C12H12CuN10O6 (P-1): calculated and measured properties

Volume: calculated: r²SCAN+rVV10 9.78 Å³/atom | measured: 10.34 Å³/atom (173 K, diffraction)